With DFT (r2SCAN), we obtain for orthorhombic lanthanum chromium oxide a K_0 of 186 GPa. In the lab, LaCrO3 (Pnma) shows a bulk modulus of 188 GPa (high-pressure neutron powder diffraction at room temperature). With r2SCAN+rVV10, we obtain for In(TeO3)F (Pnma, orthorhombic) a K_0 of 39 GPa. With DFT (r2SCAN), we obtain for Sc4TiTaMo4C10 (P-3m1) a K_0 of 257 GPa. Calculations on Th2As3S (Pmma, orthorhombic) with r2SCAN+rVV10 yield a K_0 of 105 GPa. Calculations on Ti2Ge2N5 (P-3m1, trigonal) with DFT (r2SCAN) yield a K_0 of 107 GPa. With DFT (r2SCAN), we obtain for Cr2N (chromium heminitride) (P21/c, monoclinic) a K_0 of 134 GPa. In the lab, Cr2N (P-31m) shows a bulk modulus of 275 GPa. With r2SCAN+rVV10, we obtain for Cs2MgGeTe4 (I-42m, tetragonal) a K_0 of 19 GPa. Calculations on Ni2GaO4 (Fd-3m, cubic) with DFT (r2SCAN) yield a K_0 of 215 GPa. With r2SCAN+rVV10, we obtain for AlRuSbS2 (Pca21, orthorhombic) a K_0 of 114 GPa. Calculations on BeNiO2 (P3m1, trigonal) with r2SCAN+U yield a K_0 of 191 GPa. With r2SCAN+U, we obtain for Cu2TiTa3O11 (Cc) a K_0 of 176 GPa. With DFT (r2SCAN), we obtain for ReAl2Si (P42/mnm, tetragonal) a K_0 of 140 GPa. With DFT (r2SCAN), we obtain for Dy3BiO3 (P-1, triclinic) a K_0 of 72 GPa. Calculations on SnIF (P21, monoclinic) with DFT (r2SCAN) yield a K_0 of 10 GPa. With r2SCAN+rVV10, we obtain for Hf3Ni3Bi3Sb (R3c, rhombohedral) a K_0 of 125 GPa. Calculations on SrAlSn (P-6m2) with DFT (r2SCAN) yield a K_0 of 41 GPa.